Simulation summary

| formula | symmetry | system | method | result | measured |
|---|---|---|---|---|---|
| D019 Co3Mo | - | (0001)-plane biaxial strain: +1%, cell clamped out of plane | GGA-PBEsol | DOS within ~0.2 eV of EF 0.813 states/eV per atom; DOS spin polarization near EF -3.02 %; maximum local spin moment 0.337 μB; strain energy Es 4.546 meV atom⁻¹; mean in-plane stress σ∥ (positive = tensile) 6.618 GPa | - |
| NiBaO2 | Cmcm, no. 63 | - | HSE06 hybrid DFT | V/N 15.7 Å3/atom | volume 15.66 Å³/atom (diffraction) |
| Cs2CuCl3Br | I4mm | - | WC | V/N 29.4 Å3/atom | - |
| Cd2Nb2O7 | C2/m | - | HSE06+BSE | lowest direct exciton binding energy 0.890 eV; energy of the lowest optically active exciton 4.010 eV; refractive index at 589 nm including excitonic effects 2.054 | - |